| Crystal | Symmetry | System | Functional | Remark | Result | experimental value |
|---|---|---|---|---|---|---|
| Ga4Te2SeS | R3m | - | PET-OMAD-S+D3(BJ) (machine-learned potential) | - | second-order elastic constant C44 16.34 GPa; Poisson's ratio from the Hill-averaged bulk and shear moduli 0.247 | - |
| Ti4MoAl3 | P4/mmm | - | r2SCAN-L | - | calculated energy gap 0.00 eV | - |
| VAgCd2 | P4/mmm | - | DFT (PBEsol) | - | calculated energy gap 0.00 eV | - |
| W2CoAg | Pmm2 | - | DFT (r2SCAN) | - | density of states N(E) averaged over approximately E_F ± 0.2 eV 0.778 states/eV per atom; mean Fermi velocity ⟨v_F⟩ 3.366 10⁵ m/s | - |
| Ga5AlN3As3 | P3m1 | +2.4% biaxial strain in the (0001) plane | hybrid DFT (HSE06) | - | density of states N(E) averaged over approximately E_F ± 0.4 eV 0.064 states/eV per atom | - |
| WV2O6 | P42/mnm | - | r2SCAN+D3(BJ) | - | density of states N(E) averaged over approximately E_F ± 0.4 eV 0.368 states/eV per atom; spin polarization ratio near the Fermi energy 99.21 %; highest spin magnetic moment among all atomic sites 1.566 Bohr magnetons | ordered moment = 0.9 μB (for V, neutron powder diffraction) |
| Y6WO12 | R-3 | at 8 GPa | DFT (r2SCAN) | - | a 9.621 angstrom; unit cell dimension c 9.184 angstrom; ρ_calc 6.153 g/cc; average nearest-neighbor distance ⟨d_NN⟩ 2.072 angstrom; shortest W nearest-neighbour distance 1.929 angstrom; largest W–ligand distance in the first coordination shell 1.929 angstrom | Y6WO12 (Fm-3m) at ambient pressure: density = 6000 kg/m³; Y6WO12 (R-3) at ambient pressure: a = 9.751, c = 9.332 Å (diffraction) |
| Cs2TlRhF6 | Fm-3m | - | LDA+U | - | mean atomic volume 18.0 Å³ per atom | - |
| Ba3Fe2SnO9 | P-3m1 | - | M06-SX | - | calculated energy gap 0.00 eV | - |
| MgCd5Se6 | R3 | - | DFT (r2SCAN) | - | a 7.481 angstrom; unit cell dimension c 21.13 angstrom; ρ_calc 5.157 g/cc; average nearest-neighbor distance ⟨d_NN⟩ 2.622 angstrom | - |
| Ti5Se3S | Cm | - | optPBE-vdW | - | mean atomic volume 18.0 Å³ per atom | - |
| Al2TeS4 | C2/m | - | GLLB-SC | - | conduction-band effective mass 0.49 m0 | - |
| AgH2OCl | Pmma | +2% biaxial strain in the (001) plane | DD-r2SCANH | - | calculated min. direct gap 4.346 eV; 50th-percentile optical transition energy 11.91 eV | - |
| Ba2MnMoO6 | Fm-3m | - | hybrid DFT (HSE06) | - | highest spin magnetic moment among all atomic sites 4.446 Bohr magnetons | ordered moment = 4.04 μB (cubic rock-salt-ordered double perovskite, powder, for Mn, neutron diffraction) |
| InSb2Se4 | C2/m | C2/m order with 47% unlike pairs | OFR2 | - | density of states N(E) averaged over approximately E_F ± 0.4 eV 0.319 states/eV per atom | - |
| C8O4S2 | Pca21 | - | HSE06+D3(BJ) | doubtful: it includes the strain energy of another functional's geometry | formation energy per atom -0.08 eV/atom | - |